{"formula": "Ga2Se2Te", "case": "sheet, on the lattice of Sb2Se2Te", "xc": "rSCAN", "density of states within about 0.2 eV of the Fermi energy [states/eV per atom]": 0.592}
{"formula": "TiSnS2Se2", "case": "free-standing 2D crystal", "xc": "DFT (LDA)", "density of states within about 0.2 eV of the Fermi energy [states/eV per atom]": 0.171}
{"formula": "Li-Au compound Li3Au", "sg": "Fm-3m", "xc": "DFT-PBE", "density of states within about 0.2 eV of the Fermi energy [states/eV per atom]": 0.337, "Fermi-surface average of v_F [10⁵ m/s]": 7.122}
{"formula": "hcp scandium", "sg": "P6_3/mmc", "case": "at 1.5 GPa", "xc": "DFT-PBE", "density of states within about 0.2 eV of the Fermi energy [states/eV per atom]": 1.950, "Fermi-surface average of v_F [10⁵ m/s]": 2.392, "free-carrier plasma energy averaged over all directions [eV]": 3.870, "bare in-plane plasma frequency ω_p,ab [eV]": 3.164, "Drude plasma energy ħω_p along the c axis [eV]": 4.990, "ρ_0λ averaged over transport directions [10⁻¹⁶ Ω m²]": 8.845}
{"formula": "CuO (cupric oxide)", "sg": "P4_2/mmc", "xc": "DFT-PBEsol", "density of states within about 0.2 eV of the Fermi energy [states/eV per atom]": 0.557, "Fermi-surface average of v_F [10⁵ m/s]": 2.983, "shear modulus (VRH average) [GPa]": 23.35, "aggregate Young's modulus Y (VRH) [GPa]": 66.88, "second-order elastic constant C11 [GPa]": 220.8, "second-order elastic constant C12 [GPa]": 87.98, "observed": "CuO (C2/c): shear modulus 47 GPa (polycrystal, measured elastic data extrapolated to full density), Young's modulus 125 GPa (polycrystal, measured elastic data extrapolated to full density)"}
{"formula": "ordered InTe0.5S0.5", "sg": "R-3m", "case": "at 1.5 GPa", "xc": "DFT-PBE", "density of states within about 0.2 eV of the Fermi energy [states/eV per atom]": 0.502, "Fermi-surface average of v_F [10⁵ m/s]": 7.050}
{"formula": "ordered Zr0.25Hf0.75Si", "sg": "Pmm2", "xc": "PW91", "density of states within about 0.2 eV of the Fermi energy [states/eV per atom]": 0.445}
{"formula": "B2 CoAl", "sg": "Pm-3m", "case": "+1% biaxial strain in the (110) plane", "xc": "AM05", "density of states within about 0.2 eV of the Fermi energy [states/eV per atom]": 0.439, "Fermi-surface average of v_F [10⁵ m/s]": 3.177, "strain energy [meV/atom]": 2.869, "average of the two in-plane principal stresses (tension taken as positive) [GPa]": 4.028}
{"formula": "yttrium gold oxide YAuO3", "sg": "R32", "case": "on the lattice of YInO3", "xc": "AM05", "density of states within about 0.2 eV of the Fermi energy [states/eV per atom]": 0.925}
{"formula": "scandium titanium oxide ScTiO3", "sg": "R-3c", "xc": "DFT-r2SCAN", "density of states within about 0.2 eV of the Fermi energy [states/eV per atom]": 0.247, "electron spin polarization in an energy window around E_F [%]": 98.62, "maximum local spin moment [Bohr magnetons]": 0.781}
{"formula": "Co-Rh-Al compound CoRhAl2", "sg": "P4/mmm", "case": "on the lattice of CoNiAl2", "xc": "DFT (LDA)", "density of states within about 0.2 eV of the Fermi energy [states/eV per atom]": 0.413, "Fermi-surface average of v_F [10⁵ m/s]": 3.210, "maximum local spin moment [Bohr magnetons]": 0.000}
{"formula": "zirconium niobium molybdenum nitride ZrNb2MoN4", "sg": "P-3m1", "case": "+2% biaxial strain in the (11-20) plane", "xc": "DFT (LDA)", "density of states within about 0.2 eV of the Fermi energy [states/eV per atom]": 0.359}